DFT results

At the PET-OMat-S (machine-learned potential) level, LaSc₂N₃ in P3̄m1, trigonal shows a formation energy of -1.62 eV per atom. According to HSE06, a sheet of TiTe2 (remark: doubtful: this k-mesh is coarse for a metal) has a work function of 4.80 eV. According to LDA, Si₂GeSn in Cm, monoclinic (-3.6% uniaxial strain along [100]) has a lattice constant a of 20.38 Å, a lattice constant b of 4.019 Å, a lattice constant c of 7.108 Å, a density of 4.467 g/cm³, a mean distance to the nearest neighbour of 2.405 Å and a shortest distance from Ge to its first shell of neighbours of 2.414 Å. At the r²SCAN+D3(BJ) level, orthorhombic silicon diselenide in Ibam, orthorhombic (-0.75% biaxial strain in the (001) plane) shows a longest distance from Si to its first shell of neighbours of 2.280 Å and a strain normal to the (001) plane of 0.030 %. At the SCAN level, Sr₂ZrRuO₆ in P4/mmm, tetragonal (remark: doubtful: it includes the strain energy of another functional's geometry) shows a formation energy of -2.81 eV per atom. At the LDA level, TaNbP2 in Imm2 (+1% biaxial strain in the (010) plane, other dimensions held) (remark: without LO-TO splitting) shows a highest zone-center phonon of 394 cm⁻¹. According to PBEsol, HgC2Se2 in Pc has a mean distance from the Hg site to its 3 nearest neighbours of 2.539 Å. According to rev-vdW-DF2, NaLiSc₂Te₄ in P4/mmm, tetragonal has a volume of 26.3 Å³ per atom. At the PBEsol level, rutile NbO2 in P42/mnm shows a density of states within about 0.2 eV of the Fermi level of 0.507 states/eV per atom. At the PBE level, KNaI₂ in R3̄m, rhombohedral (+1.5% biaxial strain in the (0001) plane) shows a calculated band gap of 3.74 eV. According to PBE, rutile SnO2 in P42/mnm has a volume of 12.6 Å³ per atom. Experiment gives it a volume of 11.91 Å³/atom (diffraction). According to MACE-MPA-0+D3(BJ) (machine-learned potential), NaBaIn₃P₄ in P4̄3m, cubic has a volume of 28.9 Å³ per atom. At the LDA level, TaZr₂N₃ in I4/mmm, tetragonal (+4.5% uniaxial strain along [100]) shows a density of states within about 0.2 eV of the Fermi level of 0.390 states/eV per atom. According to PBEsol, Sc₂InAlN₄ in R3̄m, rhombohedral has a lowest optical phonon at the zone centre (negative if imaginary) of 118.9 cm⁻¹, a mean electronic relative permittivity of 8.518, a long-wavelength refractive index (mean over directions) of 2.918 and a birefringence (extraordinary less ordinary index) of -0.038. According to PBE, Ta2NbAl9 in Fmmm (-0.8% uniaxial strain along [001]) has a volume of 15.9 Å³ per atom. According to PBE, Y₂ScInN₄ in Pmmm, orthorhombic has a calculated smallest direct gap of 0.646 eV.